[PBEsol] Mo2Co2PtNi in P4/mmm (remark: without LO-TO splitting): highest-frequency Γ mode without LO–TO splitting = 279 cm^-1
[HSE06] Fr2AgGaF6 (francium silver gallium fluoride) in Fm-3m, (111) in-plane biaxial strain of +1.5%, no out-of-plane cell relaxation: calculated direct gap E_g,dir = 4.859 eV, strain energy = 2.261 meV atom⁻¹, average in-plane stress (σ_xx + σ_yy)/2 (tensile > 0) = 1.274 GPa
[r2SCAN] Ga2Te3 (gallium telluride) in I41md, ε_biax = +0.75% in the (001) plane: unit-cell parameter a = 7.805 angstrom, unit cell dimension c = 11.87 angstrom, mass per unit volume = 4.797 g/cc, ⟨d_NN⟩ = 2.607 angstrom, minimum first-shell distance around Te = 2.590 angstrom, distance from Te to its farthest first-shell neighbor = 2.689 angstrom; vs experimental value: unstrained Ga2Te3 (cubic, F-43m): density = 5.57 g/cm³ (298 K)
[PBEsol] Rb2SeBr4I2 in C2/m: softest optical mode frequency at q = 0 (negative if unstable) = 19.73 cm^-1, direction-averaged optical dielectric constant = 5.527, polarization-averaged long-wavelength refractive index = 2.351
[r2SCAN] InAl2BAs4 in Amm2: ΔE_f = -0.22 eV/atom
[r2SCAN+SOC] Ba3PtO4 (barium platinum oxide) in I4/mmm: calculated direct gap E_g,dir = 1.976 eV
[r2SCAN] BaTe (barium telluride) in Pm-3m, ε_biax = -1.5% in the (001) plane: volume = 37.2 Å3/atom; vs experimental value: unstrained BaTe (Fm-3m): volume = 42.62 Å³/atom (diffraction)
[MACE-MPA-0 (machine-learned potential)] Ca2Ir2Ag intermetallic in Immm: highest Gamma-point phonon wavenumber of the calculated cell = 200.8 cm^-1
[PBEsol+D3] LiLaS2 in R-3m: softest optical mode frequency at q = 0 (negative if unstable) = 161.3 cm^-1
[HSE06] TiAl5 intermetallic in Cm: DOS within ~0.2 eV of E_F = 0.363 states/eV per atom
[HSE06] Sc2ZrN3 in Immm: ΔE_f = -2.05 eV/atom
[RS-DDH] KLuSe2 (potassium lutetium selenide) in P-3m1, ε_biax = +2% in the (10-10) plane: calculated band-gap energy = 3.29 eV
[PBEsol] SrYSn4 in I-4m2: volume = 29.6 Å3/atom
[r2SCAN] Fe2CoNiPd4P4 in I-42m: volume = 12.5 Å3/atom
[PET-OMat-S (machine-learned potential)] ordered Hf0.75Ti0.25RhP in P-43m, using the Hf3TiRh4As4 cell parameters: softest optical mode frequency at q = 0 (negative if unstable) = 96.54 cm^-1
[AM05] Pb3ZnSe2Te2 in R-3m (remark: doubtful: it includes the strain energy of another functional's geometry): ΔE_f = -0.35 eV/atom
[r2SCAN] InSbSnS in R3m: ΔE_f = -0.27 eV/atom
[PBEsol] CsBiS2 in R-3m: calculated band-gap energy = 1.22 eV; vs experimental value: CsBiS2 (β, CsSbS2 type, P21/c): band gap = 1.43 eV
[PBEsol] Rb2NaAlH6 (rubidium sodium aluminum hydride) in Fm-3m: electron effective mass m* = 0.38 m_0
[B3PW91] ordered In0.8Al0.2P0.6Sb0.4 in Imm2: calculated direct gap E_g,dir = 1.037 eV
[PBEsol] BaMg4O5 (barium magnesium oxide) in C2/m: polycrystalline transverse sound velocity = 4.002 km s⁻¹, Debye temperature from elastic constants = 573.3 K
[r2SCAN] TiV2Ru intermetallic in F-43m, under an applied pressure of 3 GPa: DOS within ~0.2 eV of E_F = 1.118 states/eV per atom, average electron speed at the Fermi level = 3.842 10⁵ m/s
[TM] rutile MoO2 in P42/mnm: magnetization M = 0.67 μ_B/atom
[r2SCAN+SOC] ScTi3 intermetallic in P63/mmc: volume = 18.8 Å3/atom
[HSE06] Hf2Pb intermetallic in I4/mmm (remark: without LO-TO splitting): highest-frequency Γ mode without LO–TO splitting = 154 cm^-1
[HISS] ZnYScAl intermetallic in F-43m: DOS within ~0.2 eV of E_F = 0.420 states/eV per atom, average electron speed at the Fermi level = 5.209 10⁵ m/s, G_Hill = 51.30 GPa, Hill Young's modulus E_H = 124.9 GPa, second-order elastic constant C11 = 107.3 GPa, second-order elastic constant C12 = 56.73 GPa
[LAK] zinc-blende MgTe, uniaxially strained by -1% along [001]: calculated band-gap energy = 3.19 eV; vs experimental value: unstrained MgTe (F-43m): band gap = 3.5 eV (quoted in the Experimental column of Table 1)
[HSE06] TiGaSi (titanium gallium silicide) in Cmcm, under an applied pressure of 9 GPa: calculated band-gap energy = 0.00 eV
[r2SCAN+D3(BJ)] VClBr3 in Pmn21, at 3 GPa: magnetization M = 0.20 μ_B/atom
[HSE06] Li2NaInCl6 (lithium sodium indium chloride) in R3, ε_biax = -0.8% in the (10-10) plane: volume = 22.2 Å3/atom
[LDA] ordered GaP0.4As0.4Sb0.2 in I-4m2: calculated band-gap energy = 0.51 eV
[r2SCAN+D3(BJ)] CsCuS (cesium copper sulfide) in Cmcm, uniaxially strained by +2.4% along [010]: calculated band-gap energy = 1.81 eV